First-principles data

With r²SCAN+rVV10, we obtain for orthorhombic AgV5 (Cmmm, no. 65) an atomic volume of 13.8 A^3/atom. With HSE06, we obtain for Ti3Ir2Pt (P4/mmm) an atomic volume of 14.9 A^3/atom. With r2SCAN, we obtain for chalcopyrite silver gallium selenide (at a pressure of 1.5 GPa) an atomic volume of 24.3 A^3/atom. When AgGaSe2 (I-42d) at ambient pressure is measured, the volume is 24.42 Å³/atom (diffraction). Calculations on rhombohedral AsCd2Li2P (R3m, no. 160) with r2SCAN yield an atomic volume of 19.7 A^3/atom. Calculations on NaLiCdO2 (P3m1) (+1.5% biaxial strain in the (11-20) plane) with TM yield an atomic volume of 12.6 A^3/atom. Calculations on ZrGeO4 (Cmmm) with LDA yield an atomic volume of 10.9 A^3/atom. In experiments on ZrGeO4 (I41/a), the volume is 10.41 Å³/atom (diffraction). With HSE06, we obtain for monoclinic Cd2InLiSeTe3 (Cm, no. 8) an atomic volume of 32.5 A^3/atom. Calculations on cubic Mn3V (Pm-3m, no. 221) with HSEsol yield an atomic volume of 10.7 A^3/atom.